First-principles data

Formula & Symmetry & Case & Theory & Remark & Result & observed \\
\hline
FeCrB$_8$ & #10 & +1.5% uniaxial strain along [100] & DFT (PBE) & - & electronic density of states near the Fermi level (within about 0.2 eV) 0.209 states/eV per atom & - \\
hcp cobalt & #194 & - & DFT (PBEsol) & - & magnetic moment 1.61 μB per atom & saturation moment per atom = 1.72 μB (single crystal, Magnetization curves down to 2.4 K) \\
Zn$_3$PbSe$_2$Te$_2$ & #8 & - & PW91 & doubtful: it includes the strain energy of another functional's geometry & formation energy from the elements -0.45 eV per atom & - \\
InAl4Sb5 & R3m & at 3 GPa & r2SCAN meta-GGA & - & volume strain ε$_V$ -4.909 % & - \\